## GeSi3O8 (Immm), at 6 GPa
rigid-ion Morse (force field) results
atomic volume: 8.5 Å³ per atom

## LaPd2Ge2 (I4/mmm), at 8 GPa
r2SCAN meta-GGA results
N(E) within ~0.2 eV of E_F: 0.484 states/eV per atom

## trigonal Se4SnTi (P3m1), ε_[0001] = +2.25%, uniaxial
PBE+D3(BJ) results
lowest zone-center optical phonon frequency (negative if imaginary): 19.61 cm-1

## BSb, sheet
r2SCAN meta-GGA results
lowest zone-center optical phonon frequency (negative if imaginary): 106.8 cm-1

## hexagonal NZr (P63/mmc)
PW91 results
N(E) within ~0.2 eV of E_F: 0.276 states/eV per atom
mean carrier speed at the Fermi energy: 4.565 10⁵ m/s

## trigonal AgInNi (P3m1)
DFT (PBE) results
N(E) within ~0.4 eV of E_F: 0.499 states/eV per atom

## hcp Sr
r2SCAN meta-GGA results
atomic volume: 57.1 Å³ per atom
experiment: Sr (Fm-3m): volume 56.32 Å³/atom (diffraction)

## monoclinic ordered Sn0.5Si0.5O2 (P21/c)
DFT (PBEsol) results
m_e*: 0.24 m₀

## monoclinic InN5Sc3Y (Cm)
r2SCAN meta-GGA results
harmonic mean of the directional hole effective masses: 0.692 m₀

## cubic OPb3Si (Pm-3m)
DFT (PBE) results
atomic volume: 24.9 Å³ per atom

## cubic perovskite LaScO3 (Pm-3m)
DFT (PBE) results
ΔH_f: -3.31 eV/atom

## monoclinic ordered Sc0.25Ga0.25Al0.5N (Cm)
DFT (PBEsol) results
K_0: 179 GPa